Calculated properties

Within DFT (PBEsol), CsRhS2 (R-3m, #166) is found to have an atomic volume of 22 Å3/atom.

CoInSb (F-43m, #216) was studied in HISS, where its atomic volume equals 19 Å3/atom.

Pt3TeS2Se3 (Cm, #8) ([010] axis strained uniaxially by -3%) was studied in HSE06+D3(BJ), where its atomic volume equals 19 Å3/atom.

Within CHGNet 0.3.0 (machine-learned potential), Ti3Al (I4/mmm, #139) is found to have an atomic volume of 17 Å3/atom. When Ti3Al (P63/mmc) is measured, the volume is 16.72 Å³/atom (300 K, diffraction).